DFT results

Experimentally, CrSBr (Pmmn) has a = 3.511, b = 4.746, c = 7.916 Å (orthorhombic layered, 10 K, quoted from earlier measurement, on the paper's own axes) and a density of 4.148 g/cm³ (single crystal, 100 K, single-crystal XRD). rev-vdW-DF2 gives CrSBr (Pmmn) a lattice constant a of 3.522 Å, a lattice constant b of 4.708 Å, a lattice constant c of 7.978 Å, a density of 4.116 g/cm³, a mean distance to the nearest neighbour of 2.422 Å and a shortest distance from Cr to its first shell of neighbours of 2.380 Å.
When NiSi (Pmmn) is measured, a = 3.027 Å (powder XRD, on the paper's own axes). When unstrained NiSi (B31 (MnP type), Pnma) is measured, the density is 5.86 g/cm³. GGA-PBEsol predicts that orthorhombic NiSi (Pmmn) (-1.2% equibiaxial strain in (100)) has a lattice constant a of 3.024 Å, a lattice constant b of 3.218 Å, a lattice constant c of 4.626 Å, a density of 6.402 g/cm³, a mean distance to the nearest neighbour of 2.309 Å and a shortest distance from Si to its first shell of neighbours of 2.309 Å.
GGA-PBEsol predicts that Pd3AuSn2 (P-3m1) (-1% uniaxial strain along [1-100]) has a lattice constant a of 4.518 Å, a lattice constant c of 5.713 Å, a density of 12.29 g/cm³, a mean distance to the nearest neighbour of 2.715 Å, a shortest distance from Sn to its first shell of neighbours of 2.645 Å and a longest distance from Sn to its first shell of neighbours of 3.116 Å.
GGA-PBEsol gives trigonal ordered AlP0.5As0.5 (P3m1) (-3% strain applied along the [0001] axis) a lattice constant a of 3.960 Å, a lattice constant c of 6.266 Å, a density of 3.119 g/cm³, a mean distance to the nearest neighbour of 2.376 Å, a shortest distance from Al to its first shell of neighbours of 2.346 Å and a longest distance from Al to its first shell of neighbours of 2.429 Å.
GGA-PBE predicts that hexagonal BCdZn3 (P6/mmm) (at 6 GPa) has a lattice constant a of 5.404 Å, a lattice constant c of 5.638 Å, a density of 7.438 g/cm³, a mean distance to the nearest neighbour of 2.312 Å and a mean distance from the Cd site to its first shell of neighbours of 3.035 Å.
GGA-PBEsol gives SiC3 (P-4m2) a lattice constant a of 2.782 Å, a lattice constant c of 4.097 Å, a density of 3.357 g/cm³, a mean distance to the nearest neighbour of 1.685 Å, a shortest distance from C to its first shell of neighbours of 1.637 Å and a longest distance from C to its first shell of neighbours of 1.828 Å.
PBE+D3(BJ) predicts that rhombohedral ordered InTe0.5Se0.5 (R3m) has a lattice constant a of 4.188 Å, a lattice constant c of 25.42 Å, a density of 5.628 g/cm³ and a mean distance to the nearest neighbour of 2.755 Å.
GGA-PBE predicts that trigonal AlCHfV (P-3m1) (ordered, space group P-3m1, 0% unlike pairs) has a lattice constant a of 3.134 Å, a lattice constant c of 13.65 Å, a density of 7.675 g/cm³ and a mean distance to the nearest neighbour of 2.311 Å.
As measured, LaMnSi2 (Cmcm) has a = 4.191, b = 17.68, c = 4.073 Å (powder X-ray diffraction, on the paper's own axes). GGA-PBEsol predicts that orthorhombic LaMnSi2 (Cmcm) has a lattice constant a of 4.108 Å, a lattice constant b of 17.51 Å, a lattice constant c of 3.992 Å, a density of 5.781 g/cm³, a mean distance to the nearest neighbour of 2.538 Å and a shortest distance from La to its first shell of neighbours of 3.093 Å.
In experiments on AlCr4CuS8 (cubic breathing pyrochlore (A-site ordered spinel), F-43m) at ambient pressure, a = 9.903 Å (25 K, powder XRD). GGA-PBEsol predicts that cubic AlCr4CuS8 (F-43m) (at 8 GPa) has a lattice constant a of 9.610 Å, a density of 4.154 g/cm³, a mean distance to the nearest neighbour of 2.238 Å, a shortest distance from Al to its first shell of neighbours of 2.223 Å, a longest distance from Al to its first shell of neighbours of 2.223 Å and a change in volume of -6.494 %.
In the lab, unstrained Ba2CuO6Tl2 (I4/mmm) shows a density of 8.06 g/cm³. In the lab, unstrained Ba2CuO6Tl2 (tetragonal I4/mmm) shows a = 3.9, c = 23.2 Å. GGA-PBE predicts that tetragonal Ba2CuO6Tl2 (+3% strain applied along the [110] axis) has a lattice constant a of 3.951 Å, a lattice constant c of 23.61 Å, a density of 7.602 g/cm³, a mean distance to the nearest neighbour of 2.144 Å, a shortest distance from Cu to its first shell of neighbours of 1.976 Å and a longest distance from Cu to its first shell of neighbours of 1.976 Å.
r²SCAN predicts that orthorhombic O6Pb2SnZr (Imm2) has a lattice constant a of 5.834 Å, a lattice constant b of 8.248 Å, a lattice constant c of 5.940 Å, a density of 8.370 g/cm³ and a mean distance to the nearest neighbour of 2.107 Å.
Experiment gives unstrained CuF6Sn (R-3) a = 5.13, c = 13.82 Å (diffraction). GGA-PBEsol gives rhombohedral CuF6Sn (R-3) (+2% strain applied along the [0001] axis) a lattice constant a of 5.118 Å, a lattice constant c of 14.14 Å, a density of 4.601 g/cm³, a mean distance to the nearest neighbour of 1.995 Å, a shortest distance from Sn to its first shell of neighbours of 1.993 Å and a longest distance from Sn to its first shell of neighbours of 1.993 Å.
GGA-PBEsol predicts that trigonal ordered Ga0.5Al0.5P (P3m1) (-1% strain applied along the [1-100] axis) has a lattice constant a of 3.826 Å, a lattice constant c of 6.348 Å, a density of 3.252 g/cm³, a mean distance to the nearest neighbour of 2.353 Å, a shortest distance from Ga to its first shell of neighbours of 2.353 Å and a longest distance from Ga to its first shell of neighbours of 2.365 Å.
GGA-PBEsol gives monoclinic Ir2PdPtSi4 (Pm) (-1.2% equibiaxial strain in (001)) a lattice constant a of 5.357 Å, a lattice constant b of 3.482 Å, a lattice constant c of 6.093 Å, a density of 11.66 g/cm³, a mean distance to the nearest neighbour of 2.395 Å and a shortest distance from Pt to its first shell of neighbours of 2.395 Å.
LDA predicts that HfTi3Si4 (Pmmm) has a lattice constant a of 3.631 Å, a lattice constant b of 4.234 Å, a lattice constant c of 7.567 Å, a density of 6.200 g/cm³ and a mean distance to the nearest neighbour of 2.603 Å.
rev-vdW-DF2 predicts that Mo4Se3Te5 (Pm) (-3% biaxial strain in the (001) plane) has a lattice constant a of 5.788 Å, a lattice constant b of 3.343 Å, a lattice constant c of 13.92 Å, a density of 7.759 g/cm³, a mean distance to the nearest neighbour of 2.606 Å and a shortest distance from Mo to its first shell of neighbours of 2.527 Å.
GGA-PBE predicts that orthorhombic Fe2Ni5Pt (Pmmm) (-1% equibiaxial strain in (001)) has a lattice constant a of 3.586 Å, a lattice constant b of 3.586 Å, a lattice constant c of 7.279 Å, a density of 10.65 g/cm³, a mean distance to the nearest neighbour of 2.511 Å and a shortest distance from Ni to its first shell of neighbours of 2.499 Å.
As measured, AuCu (P4/mmm) has a = 2.8, c = 3.67 Å (diffraction). As measured, AuCu (tetra-auricupride, P4/mmm) has a density of 15.03 g/cm³. GGA-PBE predicts that L10 AuCu (P4/mmm) has a lattice constant a of 2.876 Å, a lattice constant c of 3.628 Å, a density of 14.42 g/cm³, a mean distance to the nearest neighbour of 2.725 Å, a shortest distance from Au to its first shell of neighbours of 2.725 Å and a longest distance from Au to its first shell of neighbours of 2.876 Å.
GGA-PBE gives rhombohedral AgAuBiPd (R-3m) a lattice constant a of 4.806 Å, a lattice constant c of 23.76 Å, a density of 13.01 g/cm³, a mean distance to the nearest neighbour of 2.934 Å, a shortest distance from Bi to its first shell of neighbours of 2.938 Å and a longest distance from Bi to its first shell of neighbours of 2.967 Å.
GGA-PBEsol gives cubic CdNi2Ru (Fm-3m) a lattice constant a of 5.967 Å, a density of 10.34 g/cm³ and a mean distance to the nearest neighbour of 2.584 Å.
GGA-PBE predicts that Al3NPAs (P3m1) (+1.5% uniaxial strain along [0001]) has a lattice constant a of 3.673 Å, a lattice constant c of 9.308 Å, a density of 3.067 g/cm³, a mean distance to the nearest neighbour of 2.168 Å, a shortest distance from Al to its first shell of neighbours of 1.908 Å and a longest distance from Al to its first shell of neighbours of 2.481 Å.
GGA-PBE predicts that trigonal CNTi2 (P3m1) (+1.2% strain applied along the [0001] axis) has a lattice constant a of 3.029 Å, a lattice constant c of 15.06 Å, a density of 5.070 g/cm³, a mean distance to the nearest neighbour of 2.138 Å, a shortest distance from Ti to its first shell of neighbours of 2.125 Å and a longest distance from Ti to its first shell of neighbours of 2.181 Å.
GGA-PBE predicts that orthorhombic Br2Cs2I4Sn (Imm2) (-0.8% strain applied along the [001] axis) has a lattice constant a of 8.420 Å, a lattice constant b of 11.85 Å, a lattice constant c of 8.276 Å, a density of 4.231 g/cm³, a mean distance to the nearest neighbour of 3.093 Å and a shortest distance from Cs to its first shell of neighbours of 4.108 Å.